First-principles data

HSE03 predicts that CoF2 (P4_2/mnm, tetragonal) ((001)-plane biaxial strain: +1.6%, cell clamped out of plane) has a calculated band gap of 4.56 eV.
RPBE gives NaCuHg (P-6m2, hexagonal) (remark: doubtful: it relaxed to a cell whose proportions differ from the given one's by over 8%) an elastic Debye temperature of 181.0 K.
DFT-PBE predicts that Pb2SnTiO6 (R3m, rhombohedral) (uniaxially strained by +1.6% along [0001], zero transverse strain) (remark: doubtful) has an electron effective mass of 1.08 electron masses.
DFT-PBE gives MnFeNi (P3m1, trigonal) a density of states within about 0.2 eV of the Fermi level of 1.256 states/eV per atom and a mean Fermi velocity of 2.832 10⁵ m/s.
DFT-PBE predicts that MgZnO2 (Pmn2_1, orthorhombic) has a shear modulus (Hill average) of 44.73 GPa and a Young's modulus (Hill average) of 119.5 GPa.
PET-MAD-S 1.6 (machine-learned potential) predicts that Ba2ZnH6 (I4/mmm, tetragonal) (remark: without LO-TO splitting) has a highest zone-center phonon of 1399 cm⁻¹.
DFT-PBE gives AlN (P-6m2, hexagonal) (at 3 GPa) a volume of 8.9 Å³ per atom. Experiment gives AlN (P63mc) at ambient pressure a volume of 10.43 Å³/atom (diffraction).
DFT-r2SCAN gives HfTa2NbC4 (P2/m) (+1.5% shear strain between [010] and [001]) (remark: doubtful: a label or description may not fit the structure that was computed) a density of states within about 0.2 eV of the Fermi level of 0.303 states/eV per atom, an energy relative to the unstrained cell of 1.781 meV/atom and a shear stress of 3.307 GPa.
RPBE predicts that TaWMo2 (Cmm2, orthorhombic) has a density of states within about 0.2 eV of the Fermi level of 0.428 states/eV per atom and a mean Fermi velocity of 7.090 10⁵ m/s.
DFT (LDA) predicts that an isolated sheet of VPBr (in-plane εxx = εyy = +1%) (remark: doubtful: the smearing may have much effect on the result) has a largest spin moment on one atom of 0.000 μB.
RPBE+D3 gives CdCuO2 (P3m1, trigonal) a density of states within about 0.2 eV of the Fermi level of 0.596 states/eV per atom, a spin polarisation near the Fermi level of -35.78 % and a largest spin moment on one atom of 0.496 μB.
DFT-PBEsol predicts that TaNbP2 (Pmm2, orthorhombic) has a density of states within about 0.2 eV of the Fermi level of 0.181 states/eV per atom, a shear modulus (Hill average) of 129.7 GPa, a Young's modulus (Hill average) of 322.1 GPa, a Poisson's ratio (Hill average) of 0.242, a longitudinal speed of sound in a polycrystal of 6.515 km/s and a transverse speed of sound in a polycrystal of 3.802 km/s.